According to optB88-vdW, a neutral vacant Si site (9-fold site) in Sr5Si3 (space group I4/mcm) (32-atom supercell) has a density of electronic states g(E) within roughly 0.4 eV on either side of the Fermi level of 0.423 states/eV per atom.
At the DFT (PBEsol) level, ordered CaZr0.5Ti0.5O3 (space group Fm-3m) shows an average volume per atom of 12.5 Å³ per atom.
According to HSE06 hybrid DFT, a 2D slab of GeBiSbTe4 (space group Pm) (number of layers: 1) (remark: doubtful) has a valence band maximum below the vacuum level of 4.75 eV.
At the r2SCAN+rVV10 level, C-site N (site 1 of 2) in Zr5Al2C3 (space group R-3m) (1 out of 9) shows a substitution energy of -2.10 eV.
According to DFT (PBEsol), the (111) surface of Ta (space group Im-3m) (13.3 Å film) has a γ_surf of 3.01 J/m^2. When Ta (Im-3m) is measured, the mean surface energy is 2.5 J/m² (solid-vapor, at the melting point).
At the r2SCAN meta-GGA level, a (100) thin film of Ti2BC (thickness: approx. 9 Å, indexing: ordered cell, substitution: Zr for outermost Ti) shows a workfunction of 3.09 eV.
According to HSE06@PBE, a neutral vacant Se site (next to 2 Al and 1 Ga) in a sheet of ordered Al0.5In0.25Ga0.25Se (32-atom supercell) (remark: doubtful) has an electron affinity of 4.28 eV.
According to optB88-vdW, a 2D slab of 3R-tungsten(IV) sulfide (number of layers: 1) has a computed electronic band gap of 1.82 eV. In experiments on WS2 (R3m), the optical gap is 2.0 eV (nanostructure, 1 layer, 295 K, photoluminescence).
According to rigid-ion Morse (force field), the (11-20) hexagonal delafossite ScCuO2 surface (6.4 Å thick) has a γ_surf of 1.13 J/m^2.
According to r2SCAN meta-GGA, a neutral Mo antisite on the W site in ordered W0.5Mo0.5Se0.5Te1.5 (space group P3m1) (24-atom cell, chemical potentials of the pure elements) (remark: doubtful: it includes the strain energy of another functional's geometry) has a formation energy E_f of -0.59 eV.
According to PBE+D3(BJ), the (100) ordered In0.6Al0.4As0.4Sb0.6 surface (space group Imm2) (4.4 Å thick) (remark: doubtful: it includes the strain energy of another functional's geometry) has a γ_surf of 0.55 J/m^2.
At the HSE06@PBE level, the (11-20) Cd3SeTe2 surface (space group P3m1) (4.6 Å thick) shows a valence band maximum below the vacuum level of 6.00 eV.
According to r2SCAN meta-GGA, a neutral vacant Zn site in zinc germanium dinitride (ZnGeN2) (space group R-3m) (28-atom cell, chemical potentials of the pure elements) has a formation energy E_f of 2.61 eV.
According to PBE+D3(BJ), a neutral S vacancy (site 4 of 7) in Mo4SeS7 (space group Cm) (24-atom cell, from the pure elements) has a formation energy E_f of 3.41 eV.
At the DFT (PBEsol) level, ordered Cd0.5Zn0.5O (space group Cmmm) shows a formation energy from the elements of -1.20 eV per atom.
At the DFT (PBEsol) level, TaAsO5 (space group C2/c) shows a formation energy from the elements of -2.08 eV per atom.
At the SevenNet-l3i5 (machine-learned potential) level, ordered In0.5Al0.5ScO3 (space group R3) shows a bulk modulus B of 172 GPa.
According to DFT (PBEsol), a neutral lattice vacancy in elemental sulfur (S) (space group P3_121) (24-atom supercell) has an average displacement of first-nearest-neighbor atoms away from the defect site of -0.130 Å and a max. displacement of host atoms of 0.323 Å.
At the DFT-LDA level, a (110) thin film of lead monoselenide (PbSe) (~15 Å thick, outermost Pb replaced by Sn) shows an avg. NN distance r_NN of 2.908 Å, a vertical distance between the top and bottom atoms of 12.71 Å and a nearest-neighbour separation between a substitutional atom and the host film of 2.812 Å.
At the Stillinger-Weber (force field) level, Cd3SSe2 (space group Cm) shows an average volume per atom of 26.7 Å³ per atom.
At the PET-MAD-S 1.6 (machine-learned potential) level, a neutral vacant Ti site (site 3 of 3) in Ti3Hf2C2N3 (space group R3m) (40-atom cell, chemical potentials of the pure elements) shows a formation energy E_f of 6.48 eV.
At the DFT (PBE) level, the (10-10) 4H-carborundum surface (8.0 Å layer with hydrogen surface passivation) shows a nucleus-to-nucleus film thickness excluding hydrogen atoms of 7.114 Å and a minimum pair distance r_min (H atoms omitted) of 1.883 Å.
According to vdW-DF-C09, the (100) ZrCuSn2 surface (space group P4/nmm) (8.3 Å thick) has a density of electronic states g(E) within roughly 0.2 eV on either side of the Fermi level of 0.735 states/eV per atom.
According to r2SCAN+rVV10, Hg substituting for In in InBr (space group Cmcm) (1 in 12) (remark: doubtful: it includes the strain energy of another functional's geometry) has a substitution energy of 0.69 eV.